{"formula": "strontium titanate (SrTiO3)", "sg": "P4/mmm, no. 123", "case": "P at the O position (site 2 of 2), 1-in-18 doping, with +1% equibiaxial strain parallel to (001)", "xc": "GGA-PBEsol", "lattice constant a [Å]": 3.935, "lattice constant c [Å]": 4.061, "mean distance from the doped site to its 2 nearest neighbours [Å]": 2.330, "change in volume per atom [%]": 4.838}
{"formula": "strontium fluoride (SrF2)", "sg": "Pnma, no. 62", "xc": "GGA-PBEsol", "lattice constant a [Å]": 6.258, "lattice constant b [Å]": 3.770, "lattice constant c [Å]": 7.393}
{"formula": "AsSbCl3I3", "case": "nanosheet", "xc": "r²SCAN", "lattice constant a [Å]": 7.558, "lattice constant b [Å]": 7.559, "mean distance to the nearest neighbour [Å]": 2.493, "height between the outermost atoms [Å]": 3.375, "mean distance from Cl to its nearest neighbour [Å]": 2.219}
{"formula": "Cu-Sn compound Cu3Sn", "sg": "P6_3/mmc, no. 194", "case": "Co at the Cu position, 5.56% Co doping", "xc": "GGA-PBEsol", "lattice constant a [Å]": 5.470, "lattice constant c [Å]": 4.248, "mean distance from the doped site to its 12 nearest neighbours [Å]": 2.663, "change in volume per atom [%]": -0.833}
{"formula": "Mg2Cs2Br3I3", "sg": "P-6m2, no. 187", "case": "Cu at the Mg position, 1 of 6 replaced", "xc": "GGA-PBEsol", "lattice constant a [Å]": 7.883, "lattice constant c [Å]": 6.716, "mean distance from the doped site to its 6 nearest neighbours [Å]": 2.726, "change in volume per atom [%]": -1.048}
{"formula": "bismuth aluminum oxide Bi3AlO6", "sg": "R3, no. 146", "case": "Ge at the Bi position (site 3 of 3), 1 of 9 replaced", "xc": "GGA-PBE", "lattice constant a [Å]": 5.824, "lattice constant c [Å]": 14.89, "mean distance from the doped site to its 6 nearest neighbours [Å]": 2.333, "change in volume per atom [%]": -0.281}
{"formula": "PbZnSeTe", "sg": "R3m", "xc": "PBE+D3(BJ)", "lattice constant a [Å]": 4.269, "lattice constant c [Å]": 23.90}
{"formula": "SnGe3", "sg": "P3m1", "xc": "GGA-PBEsol", "lattice constant a [Å]": 4.154, "lattice constant c [Å]": 20.61}
{"formula": "dicopper antimonide (Cu2Sb)", "case": "(001)-oriented slab, thickness ≈ 12 Å", "xc": "GGA-PBE", "lattice constant a [Å]": 4.033, "mean distance to the nearest neighbour [Å]": 2.615, "height between the outermost atoms [Å]": 10.08}
{"formula": "protactinium antimonide Pa3Sb4", "sg": "I-43d, no. 220", "xc": "r²SCAN", "lattice constant a [Å]": 9.144}
{"formula": "Co-Ni-Al compound CoNiAl2", "sg": "Fm-3m, no. 225", "case": "Fe at the Co position, 1 of 8 replaced", "xc": "GGA-PBE", "lattice constant a [Å]": 5.759, "mean distance from the doped site to its 8 nearest neighbours [Å]": 2.490, "change in volume per atom [%]": 0.051}
{"formula": "Y2Si3N4O3 melilite", "experiment": "a = 7.59, c = 4.92 Å", "xc": "GGA-PBE", "lattice constant a [Å]": 7.641, "lattice constant c [Å]": 4.941}
{"formula": "Sb2SSeTe", "sg": "R3m, no. 160", "case": "P at the S position, 1-in-7 doping, with -1.5% equibiaxial strain parallel to (0001)", "xc": "PBE+D3(BJ)", "lattice constant a [Å]": 3.997, "lattice constant c [Å]": 28.59, "mean distance from the doped site to its 6 nearest neighbours [Å]": 2.805, "change in volume per atom [%]": -0.369}
{"formula": "cesium platinum carbide Cs2PtC2", "sg": "P-3m1, no. 164", "experiment": "a = 5.63, c = 5.229 Å (diffraction)", "xc": "GGA-PBEsol", "lattice constant a [Å]": 5.598, "lattice constant c [Å]": 5.198, "density [g/cm³]": 5.707, "mean distance to the nearest neighbour [Å]": 2.214, "shortest distance between two atoms [Å]": 1.276}
{"formula": "cuprous oxide (Cu2O)", "sg": "Pn-3m, no. 224", "experiment": "a = 4.269 Å (diffraction)", "xc": "GGA-PBEsol", "remark": "doubtful", "lattice constant a [Å]": 4.252}
{"formula": "titanium carbide Ti8C5", "sg": "R-3m, no. 166", "case": "N at the C position (site 2 of 3), 1 of 10 replaced", "xc": "GGA-PBEsol", "lattice constant a [Å]": 6.054, "lattice constant c [Å]": 14.72, "mean distance from the doped site to its 6 nearest neighbours [Å]": 2.128, "change in volume per atom [%]": -0.712}
{"formula": "K", "sg": "Fm-3m", "xc": "GGA-PBE", "remark": "doubtful", "lattice constant a [Å]": 6.658, "mean distance to the nearest neighbour [Å]": 4.708, "mean distance from K to its 12 nearest neighbours [Å]": 4.708}
{"formula": "CdZn2Se3", "sg": "P63mc", "case": "Ga substituting for Zn (site 1 of 2), 1 in 12", "xc": "GGA-PBEsol", "lattice constant a [Å]": 4.091, "lattice constant c [Å]": 20.30, "mean distance from the doped site to its 4 nearest neighbours [Å]": 2.513, "change in volume per atom [%]": 1.347}
{"formula": "GeSi7", "sg": "R3, no. 146", "case": "As at the Si position (site 1 of 3), biaxially strained by -1.5% in the (0001) plane ({111} in cubic notation), substituted fraction 1/28", "xc": "GGA-PBEsol", "lattice constant a [Å]": 9.270, "lattice constant c [Å]": 5.815, "mean distance from the doped site to its 4 nearest neighbours [Å]": 2.435, "change in volume per atom [%]": 0.230}
{"formula": "Ge3Si3N8", "sg": "Pm", "xc": "GGA-PBEsol", "lattice constant a [Å]": 7.852, "lattice constant b [Å]": 3.009, "lattice constant c [Å]": 7.879}
{"formula": "double perovskite OsLiBa2O6", "case": "Sr at the Ba position, 25% Sr doping", "xc": "GGA-PBE", "lattice constant a [Å]": 8.119, "mean distance from the doped site to its 12 nearest neighbours [Å]": 2.847, "change in volume per atom [%]": -2.303}
{"formula": "indium aluminum arsenide InAl3As4", "sg": "P-43m, no. 215", "case": "Ge at the Al position, 1 of 12 replaced", "xc": "GGA-PBE", "lattice constant a [Å]": 5.859, "mean distance from the doped site to its 4 nearest neighbours [Å]": 2.580, "change in volume per atom [%]": 1.032}
{"formula": "lutetium barium copper oxide LuBa2Cu3O6", "sg": "P4/mmm, no. 123", "experiment": "a = 3.84, c = 11.841 Å (diffraction)", "xc": "r²SCAN", "lattice constant a [Å]": 3.823, "lattice constant c [Å]": 11.93, "density [g/cm³]": 7.014, "mean distance to the nearest neighbour [Å]": 2.065, "shortest distance between two atoms [Å]": 1.796}
{"formula": "MgZnO2", "sg": "P3m1", "case": "Ga substituting for Zn (site 2 of 2), 25% Ga", "xc": "GGA-PBE", "lattice constant a [Å]": 3.324, "lattice constant c [Å]": 10.44, "mean distance from the doped site to its 4 nearest neighbours [Å]": 2.008, "change in volume per atom [%]": 1.696}
{"formula": "lanthanum yttrium niobium oxide LaYNb2O8", "sg": "C2, no. 5", "case": "Mo at the Nb position (site 2 of 2), 1 of 4 replaced", "xc": "LDA", "lattice constant a [Å]": 7.031, "lattice constant b [Å]": 11.01, "lattice constant c [Å]": 5.057, "mean distance from the doped site to its 4 nearest neighbours [Å]": 1.859, "change in volume per atom [%]": -0.232}
{"formula": "NiO", "sg": "P42/mmc", "experiment": "NiO (bunsenite, Fm-3m): density 6.7 g/cm³", "xc": "GGA-PBEsol", "lattice constant a [Å]": 2.782, "lattice constant c [Å]": 4.958, "density [g/cm³]": 6.462, "mean distance to the nearest neighbour [Å]": 1.863, "shortest distance between two atoms [Å]": 1.863}
{"formula": "cadmium mercury zinc sulfide Cd2HgZnS4", "sg": "P3m1, no. 156", "case": "Ag at the Hg position, 1 of 4 replaced", "xc": "GGA-PBEsol", "lattice constant a [Å]": 4.011, "lattice constant c [Å]": 13.32, "mean distance from the doped site to its 4 nearest neighbours [Å]": 2.462, "change in volume per atom [%]": -1.049}
{"formula": "bismuth vanadium carbide BiVC2", "sg": "P3m1, no. 156", "xc": "PBE+D3(BJ)", "lattice constant a [Å]": 3.464, "lattice constant c [Å]": 11.79, "density [g/cm³]": 7.696, "mean distance to the nearest neighbour [Å]": 2.103, "mean spacing of the layers [Å]": 11.79}
{"formula": "Hf2SSe2Te", "sg": "P3m1, no. 156", "xc": "PBE+D3(BJ)", "lattice constant a [Å]": 3.705, "lattice constant c [Å]": 12.37}
{"formula": "defect chalcopyrite mercury gallium selenide", "case": "Ti at the Ga position (site 1 of 2), 10% Ti doping", "xc": "GGA-PBE", "lattice constant a [Å]": 5.887, "lattice constant c [Å]": 11.10, "mean distance from the doped site to its 4 nearest neighbours [Å]": 2.469, "change in volume per atom [%]": 0.758}
{"formula": "Mo2S3Se", "sg": "P3m1", "case": "P substituting for S (site 3 of 3), 1 in 12", "xc": "PBE+D3(BJ)", "lattice constant a [Å]": 3.191, "lattice constant c [Å]": 11.98, "mean distance from the doped site to its 3 nearest neighbours [Å]": 2.418, "change in volume per atom [%]": -1.191}
{"formula": "copper indium aluminum oxide Cu2InAlO4", "sg": "P-3m1, no. 164", "xc": "GGA-PBE", "lattice constant a [Å]": 3.105, "lattice constant c [Å]": 11.65}